{"formula": "Li2MnCuP2", "sg": "I-42d", "xc": "r²SCAN", "ΔHf [eV/atom]": -0.5}
{"formula": "PbSnMo2S6", "sg": "Pc", "xc": "r2SCAN+rVV10", "G [GPa]": 19, "tensile modulus [GPa]": 51}
{"formula": "CaGe2O5", "sg": "P-1", "case": "gap: G0W0, wavelength: 589, thickness: 500", "xc": "r2SCAN with independent particles and G0W0's gap, at 589 nm", "n at 589 nm (for ħω < direct Eg)": 1.80, "optical birefringence at λ = 589 nm (provided ħω is below the direct bandgap)": 0.042}
{"formula": "NaAg3O2", "sg": "Ibam", "xc": "HSE", "mean atomic volume [Å^3/atom]": 16, "measured": "volume 16.00 Å³/atom (diffraction)"}
{"formula": "HfTi2O6", "sg": "P-3", "xc": "r2SCANh", "magnetization M [Bohr magnetons per atom]": 0.0}
{"formula": "SnSb2Te4", "sg": "R-3m", "xc": "r2SCAN+rVV10", "ΔHf [eV/atom]": -0.2, "measured": "formation enthalpy -143.6 kJ/mol (powder, 298 K, EMF of concentration cells)"}
{"formula": "W5Mn2B13", "sg": "P-6m2", "xc": "r²SCAN", "crystallographic density Dx [g/cm^3]": 10.46, "formation energy ΔEcp relative to the most competing phases [meV atom⁻¹]": 105, "cohesive energy per atom [eV/atom]": 6.61, "density of states at the Fermi energy [per eV per atom]": 0.23}
{"formula": "NaHF(BF4)", "sg": "Cc", "case": "start: r²SCAN", "xc": "GW (G₀W₀@r2SCAN)", "computed electronic band gap [eV]": 13.6}
{"formula": "YCoH4", "sg": "Cmcm", "xc": "GGA-PBEsol", "ΔHf [eV/atom]": -0.6}
{"formula": "PON", "sg": "Cmmm", "case": "no spin", "xc": "r²SCAN", "mean atomic volume [Å^3/atom]": 8}
{"formula": "LuCu5S4", "sg": "C2/m", "xc": "r²SCAN", "crystallographic density Dx [g/cm^3]": 6.22, "cohesive energy per atom [eV/atom]": 4.28, "measured": "LuCu5S4 (hexagonal Cu5RTe4 type): density 5.6 g/cm³ (X-ray density)"}
{"formula": "Mn2FeSbO6", "sg": "R3", "xc": "r²SCAN", "mean atomic volume [Å^3/atom]": 11}
{"formula": "SrAcMnFeO6", "sg": "F-43m", "xc": "r2SCAN+U", "formation energy ΔEcp relative to the most competing phases [meV atom⁻¹]": -26}
{"formula": "Co2RhSn3", "sg": "Cmmm", "xc": "r²SCAN", "mean atomic volume [Å^3/atom]": 18}
{"formula": "BaCdH4", "sg": "I41/a", "xc": "r²SCAN", "ΔHf [eV/atom]": -0.3}
{"formula": "Hg3Au2S4", "sg": "I222", "xc": "r2SCAN+rVV10", "mean atomic volume [Å^3/atom]": 25}
{"formula": "bcc V", "case": "no spin", "xc": "r²SCAN", "B0 [GPa]": 194, "measured": "V (Im-3m): bulk modulus 161.9 GPa (298 K)"}
{"formula": "CsPb2RhO6", "sg": "P-31m", "xc": "r2SCAN+rVV10", "B0 [GPa]": 53}
{"formula": "Sn2BrF3", "sg": "P-3m1", "xc": "HSE", "computed minimum vertical gap between the valence and conduction bands [eV]": 3.38, "crystallographic density Dx [g/cm^3]": 4.27, "formation energy ΔEcp relative to the most competing phases [meV atom⁻¹]": 13}
{"formula": "Hg2SiTe4", "sg": "I-42m", "xc": "r2SCAN+rVV10", "ΔHf [eV/atom]": -0.1}
{"formula": "AgF4", "sg": "Cmc21", "xc": "GGA-PBE", "mean atomic volume [Å^3/atom]": 18}
{"formula": "Lu2BiO4Br", "sg": "Amm2", "xc": "r2SCANh", "ΔHf [eV/atom]": -2.8}
{"formula": "BaP2N4", "sg": "P6322", "xc": "GGA-PBE", "mean atomic volume [Å^3/atom]": 13}
{"formula": "AuNbS2", "sg": "P-6m2", "xc": "r²SCAN", "crystallographic density Dx [g/cm^3]": 7.82, "formation energy ΔEcp relative to the most competing phases [meV atom⁻¹]": -42, "cohesive energy per atom [eV/atom]": 4.89, "density of states at the Fermi energy [per eV per atom]": 0.05}